Calculated properties

compound, symmetry, experiment, method, remark, result
InGa2Ge, R-3m, -, DFT-r2SCAN, -, "electrons per atom (filled shells, Ga 4p) 1.9; band centre from the Fermi level (filled shells, Ga 4p) -3.83 eV; electrons per atom (filled shells, Ge 4s) 1.3; band centre from the Fermi level (filled shells, Ge 4s) -8.35 eV; electrons per atom (filled shells, Ge 4p) 2.7; band centre from the Fermi level (filled shells, Ge 4p) -3.36 eV"
Ce3Th3O11, "Pm, monoclinic", -, r2SCAN+U, "One compound that might be among its lowest competing phases, Ce16O27 (from the Materials Project, space group P1, with 86 atoms in its primitive cell), went uncalculated, so the energy above the hull may be too low", energy above hull 27 meV/atom
In4SnBi4, I4/m, -, r2SCAN+rVV10, -, interband ε2 (0.5 eV) 171; interband ε2 (0.75 eV) 93; interband ε2 (1 eV) 74; interband ε2 (1.25 eV) 59; interband ε2 (1.5 eV) 45; interband ε2 (2 eV) 26
TiPd2Au4, "C2/m, monoclinic", -, DFT-r2SCAN, -, elastic constant (C11) 213 GPa; elastic constant (C12) 155 GPa; elastic constant (C13) 126 GPa; elastic constant (C22) 218 GPa; elastic constant (C23) 154 GPa; elastic constant (C33) 223 GPa
Al2O3 (alumina), "R-3, rhombohedral", Al2O3 (R-3c): volume = 8.47 Å³/atom (diffraction), DFT-r2SCAN, -, volume 9 Å³/atom
Sr2FeN2, "P-1, triclinic", -, DFT-r2SCAN, -, mean Bader charge (Sr) 1.41 e; mean Bader charge (Fe) 0.59 e; mean Bader charge (N) -1.71 e
Sr2MgS3, "Pnma, orthorhombic", -, DFT-r2SCAN, -, distance to the next valence band 0.14 eV
Fe12NiGe3, "Pm-3m, cubic", -, DFT-r2SCAN, -, interband ε2 (0.5 eV) 68; interband ε2 (0.75 eV) 30; interband ε2 (1 eV) 25; interband ε2 (1.25 eV) 20; interband ε2 (1.5 eV) 20; interband ε2 (2 eV) 23
Zr4C3P, "P6_3/mmc, hexagonal", -, DFT-r2SCAN, -, elastic constant (C11) 377 GPa; elastic constant (C12) 105 GPa; elastic constant (C13) 117 GPa; elastic constant (C33) 392 GPa; elastic constant (C44) 162 GPa
FePd4Cu5, "P4/mmm, tetragonal", -, DFT-r2SCAN, -, states at the Fermi level 0.37 per eV per atom
BaSrRu2O8, R-3, -, DFT-r2SCAN, -, mean Bader basin volume (Ba) 24.3 Å³; mean Bader basin volume (Sr) 17.5 Å³; mean Bader basin volume (Ru) 12.5 Å³; mean Bader basin volume (O) 16.1 Å³
LaMgGa4, "P6/mmm, hexagonal", -, DFT-r2SCAN, -, volume 20 Å³/atom
Ba4Ir6O19, "I23, cubic", -, DFT-r2SCAN, -, shear modulus 48.3 GPa; Young's modulus 128 GPa; Poisson ratio 0.32; density 7.94 g/cm³; hydrostatic bulk modulus 121 GPa; universal anisotropy index 0.44
K2TlNbO4, "Fmm2, orthorhombic", -, DFT-r2SCAN, -, hole mass (along b) 1.3 m_e; hole mass (along c) 2.8 m_e; hole mass (along a) 3.0 m_e
Nd4Rh4Ge3, C2/c, -, DFT-r2SCAN, -, formation energy -0.9 eV/atom
K5Br4F, I4/mmm, -, r2SCAN+rVV10, -, electron density of states mass 0.54 m_e; effective density of conduction states at 300 K 9.9e+18 per cm³; distance to the next conduction band 0.79 eV; hole mass 2.9 m_e; hole density of states mass 4.6 m_e; effective density of valence states at 300 K 2.5e+20 per cm³